{"compound": "pretulite (scandium(III) phosphate)", "lab value": "volume = 10.50 Å³/atom (diffraction)", "method": "r2SCAN+rVV10", "mean atomic volume [Å³ per atom]": 10.4}
{"compound": "intermetallic TaCoIr", "space_group": "No. 194", "method": "r2SCAN meta-GGA", "D_calc [g/cm³]": 17.21, "cohesive energy per atom [eV per atom]": 7.04, "density of states at the Fermi level [per eV per atom]": 0.582}
{"compound": "hafnium(IV) oxide", "space_group": "No. 12", "lab value": "HfO2 (monoclinic, P21/c): band gap = 5.54 eV (single crystal, optical measurement quoted from earlier work)", "method": "HSE06 hybrid DFT", "calculated band gap [eV]": 6.36}
{"compound": "MnAg7O2 (manganese silver oxide)", "space_group": "No. 166", "method": "r2SCAN meta-GGA", "mean atomic volume [Å³ per atom]": 15.2}
{"compound": "CoB", "space_group": "Pnma", "method": "DFT (PBE)", "modulus of elasticity in shear [GPa]": 150, "Young's modulus [GPa]": 387}
{"compound": "NaCuTi2O6 (sodium copper titanium oxide)", "space_group": "No. 65", "method": "r2SCAN meta-GGA", "magnetization M [μB per atom]": 0.00}
{"compound": "KAg2NbS4 (potassium silver niobium sulfide)", "space_group": "No. 28", "method": "HSE06 hybrid DFT", "calculated band gap [eV]": 2.36}
{"compound": "orthorhombic dicalcium silicide", "lab value": "band gap = 0.9 eV (298 K)", "method": "HSE06 hybrid DFT", "calculated band gap [eV]": 0.71}
{"compound": "GdRhBi", "space_group": "P-62m", "method": "r2SCAN meta-GGA", "formation energy from the elements [eV per atom]": -0.80}
{"compound": "Bi(SO4)F", "space_group": "No. 20", "method": "HSE06 hybrid DFT", "magnetization M [μB per atom]": 0.00}
{"compound": "tin(IV) dichloride difluoride", "space_group": "No. 139", "method": "HSE06 hybrid DFT", "calculated minimum vertical gap between the valence and conduction bands [eV]": 3.96}
{"compound": "rhenium(IV) chloride", "space_group": "No. 43", "method": "a study of an altermagnet's splitting in HSE06 (with r2SCAN+rVV10's k-mesh correction)", "average altermagnetic spin splitting (HSE06) [eV]": 0.053}
{"compound": "intermetallic Co2RhPt2", "space_group": "No. 139", "method": "r2SCAN meta-GGA", "largest atomic magnetic moment [μ_B]": 2.28, "magnetisation μ0M [T]": 1.03, "absolute spin polarisation at the Fermi level [%]": 52, "energy advantage of parallel spin alignment over the best alternative arrangement [meV per magnetic atom]": 17}
{"compound": "BN", "space_group": "Amm2", "lab value": "BN (F-43m): volume = 5.91 Å³/atom (diffraction)", "method": "r2SCAN meta-GGA", "mean atomic volume [Å³ per atom]": 13.3}
{"compound": "half-Heusler HfRhBi", "method": "r2SCAN meta-GGA", "formation energy from the elements [eV per atom]": -0.74}
{"compound": "Na2FeO3 (sodium iron oxide)", "space_group": "No. 5", "method": "r2SCAN+U", "mean atomic volume [Å³ per atom]": 10.7}